Crystal & Symmetry & System & Method & Remark & Result & experimental value \\
\hline
ordered Ge1.5Si1.5N4 & Pm & point defect Sb_Ge (site 3 of 3), site fraction 1/6 & r2SCAN meta-GGA & - & computed widest band gap in the vicinity of the Fermi level 2.266 eV; computed highest occupied to lowest unoccupied eigenvalue gap 0.000 eV & - \\
ordered Ga0.2Al0.8As & Imm2 & neutral point defect Ga_i, 30-atom supercell & r2SCAN meta-GGA & - & computed widest band gap in the vicinity of the Fermi level 1.270 eV; computed highest occupied to lowest unoccupied eigenvalue gap 0.000 eV & - \\
antimony selenide iodide & P2_1/c & point defect S_Se, site fraction 1/12 & HSEsol & - & computed widest band gap in the vicinity of the Fermi level 1.893 eV; computed highest occupied to lowest unoccupied eigenvalue gap 1.893 eV & undoped SbSeI (Pnma): band gap 1.7 eV \\
KPt2Se3 & R-3m & - & DFT (PBE) & - & computed widest band gap in the vicinity of the Fermi level 0.913 eV; computed highest occupied to lowest unoccupied eigenvalue gap 0.913 eV & - \\
KBBF (KBe2BO3F2) & - & - & HSE06@PBE & - & computed widest band gap in the vicinity of the Fermi level 7.773 eV; computed highest occupied to lowest unoccupied eigenvalue gap 7.773 eV & optical gap 9.7 eV (7 K, lowest) \\
LaBi2FeO6 & R3 & point defect Mg_Bi (6-fold site), site fraction 1/8 & PBE0 & doubtful & computed widest band gap in the vicinity of the Fermi level 2.272 eV & - \\
α-quartz GeO2 & P3221 & neutral F interstitial, 27-atom cell & HSE06@PBE & doubtful & computed widest band gap in the vicinity of the Fermi level 2.560 eV & undoped GeO2 (hexagonal, quartz type, P3121): band gap 6.6 eV \\
BiSbSeTe2 & - & neutral Sb-on-Bi antisite in a sheet, 35-atom cell & DFT (PBEsol) & - & computed widest band gap in the vicinity of the Fermi level 0.660 eV; computed highest occupied to lowest unoccupied eigenvalue gap 0.660 eV & - \\
B1 zinc monoxide & - & neutral point defect v_O, 32-atom supercell & PBE0@PBE & - & computed widest band gap in the vicinity of the Fermi level 2.864 eV; computed highest occupied to lowest unoccupied eigenvalue gap 2.864 eV & undoped ZnO (phase not stated): band gap 3.2 eV (probably optical gap) \\
GaAlB4N6 & P3m1 & point defect Ge_Al, site fraction 1/4 & HSE06@PBE & - & computed widest band gap in the vicinity of the Fermi level 2.134 eV; computed highest occupied to lowest unoccupied eigenvalue gap 1.295 eV; net spin magnetisation per cell 1 Bohr magnetons; largest atomic spin magnetic moment 0.166 Bohr magnetons & - \\
NaMnSb & P4/nmm & - & DFT (PBEsol) & - & computed widest band gap in the vicinity of the Fermi level 0.269 eV; computed highest occupied to lowest unoccupied eigenvalue gap 0.269 eV & - \\
ordered Si0.5Ge2.5N4 & I-4 & neutral point defect Si_Ge (site 2 of 2), 28-atom supercell & HSE06 hybrid DFT & - & computed widest band gap in the vicinity of the Fermi level 3.653 eV; computed highest occupied to lowest unoccupied eigenvalue gap 3.653 eV & - \\